CaTaNO2 (#99) was studied in DFT (PBEsol) (remark: doubtful: two programs disagree under PBEsol), where its calculated band gap equals 1.35 eV. When CaTaNO2 (perovskite, Pnma) is measured, the band gap is 2.4 eV.

Within SevenNet-l3i5 (machine-learned potential), YTeO (Cmce) is found to have a lowest zone-centre optic mode frequency (negative when imaginary) of 43.70 cm⁻¹.

Within PBEsol+D3(BJ), AgAlSe2 (P-4m2) (+1.5% biaxial strain in the (001) plane) is found to have a volume per atom of 23.6 Å^3/atom. Measurements on unstrained AgAlSe2 (I-42d) find a volume of 23.83 Å³/atom (diffraction).

Within r2SCAN meta-GGA, BaMgAl (#139) is found to have a lowest zone-centre optic mode frequency (negative when imaginary) of 69.36 cm⁻¹.

Within r2SCAN meta-GGA, Sr3ZnO4 (#65) (remark: doubtful) is found to have a direction-averaged hole mass mh (harmonic mean) of 0.920 m_e.

NiLa3O (#221) was studied in HSE06 hybrid DFT, where its ΔHf equals -1.00 eV/atom.

Within DFT-LDA, MgSc2Se4 (I-42m) (on the lattice of MgAl2Se4) is found to have a lowest zone-centre optic mode frequency (negative when imaginary) of 42.17 cm⁻¹, an average electronic part of the relative permittivity of 6.904, a mean long-wavelength refractive index of 2.627 and an optical birefringence (extraordinary minus ordinary) of -0.038.

Within PET-OMat-S (machine-learned potential), Hf3Al4B2 (#155) is found to have a volume per atom of 15.3 Å^3/atom.